First-principles data

MACE-MPA-0 (machine-learned potential) predicts that Hf2ScCsO6 in P4/mmm has a volume of 14.0 A^3/atom.
GFN1-xTB (tight binding) gives TiSi7C8 in P3m1 a volume of 11.3 A^3/atom.
PBE+D3 predicts that SiO2 in P6222 (at 6 GPa) has a volume of 13.3 A^3/atom. When SiO2 (P6222) at ambient pressure is measured, the volume is 13.23 Å³/atom (diffraction).
PBE gives VNaO2 in C2/m a volume of 10.6 A^3/atom.
SevenNet-l3i5 (machine-learned potential) predicts that NiPtCoFe3 in P4mm has a volume of 12.3 A^3/atom.
r2SCAN predicts that Al2InP3 in P3m1 has a volume of 22.1 A^3/atom.
rev-vdW-DF2 predicts that AlN has a volume of 10.6 A^3/atom. As measured, it has a volume of 10.43 Å³/atom (diffraction).
SevenNet-l3i5 (machine-learned potential) predicts that BiCuO2 in P4mm has a volume of 14.7 A^3/atom.
PBE gives ordered Mg0.5Zn0.5O in P-4m2 (-1.5% equibiaxial strain in (001)) a volume of 12.2 A^3/atom.
PET-OMat-S (machine-learned potential) gives Y3LaO6 in R3 (+2.4% equibiaxial strain in (0001)) a volume of 15.8 A^3/atom.
PBE predicts that Mo2Ta in Fmmm has a volume of 16.5 A^3/atom.
MACE-MPA-0 (machine-learned potential) gives Zn2Na in Fd-3m (under an applied pressure of 2.5 GPa) a volume of 17.9 A^3/atom.